First-principles data

[DFT-r2SCAN] 2H-molybdenum ditelluride (space group P63/mmc): calculated bandgap = 0.88 eV; vs measured: band gap = 1.0 eV (indirect, bulk)
[HSE06@PBE] CsNiCl3-type caesium cadmium bromide: calculated bandgap = 4.01 eV; vs measured: optical gap = 4.1 eV (experimental value quoted from earlier work)
[GFN1-xTB (tight binding)] monoclinic C2 Ge2 Si3 Sn1 (space group Cm): calculated bandgap = 0.00 eV
[DFT-PBEsol] Zn2Sn2GeO8 (space group C2/m), (100) surface, 15.6 Å film: calculated bandgap = 1.81 eV
[HSE06@PBE] monoclinic Cd3 Pb9 S5 Se1 Te6 (space group Cm): calculated bandgap = 0.97 eV
[DFT (LDA)] Fe (iron), (110) surface slab, thickness ≈ 14 Å, Ni substituted for the outermost Fe: calculated bandgap = 0.00 eV
[r²SCAN+D3(BJ)] rhombohedral Hf1 Se6 Zr2 (space group R-3): calculated bandgap = 0.66 eV
[HSE06@PBE] (11-20) rhombohedral Mg1 Pb1 S1 Se1 surface (space group R3m), 6.0 Å thick film: calculated bandgap = 1.50 eV
[DFT-PBEsol] tetragonal Fe1 Mn1 Se2 (space group P-4m2), nanosheet, 4L: calculated bandgap = 0.00 eV
[revPBE+D3(BJ)] (11-20) rhombohedral Al1 In1 O3 surface (space group R3c), 5.1 Å thick film: calculated bandgap = 1.87 eV
[PW91] orthorhombic Cs1 K1 Te3 (space group Cmc21): calculated bandgap = 0.42 eV
[HSE06@PBE] monoclinic Mo1 S1 Te1 (space group Cm), nanosheet, 3L: calculated bandgap = 1.27 eV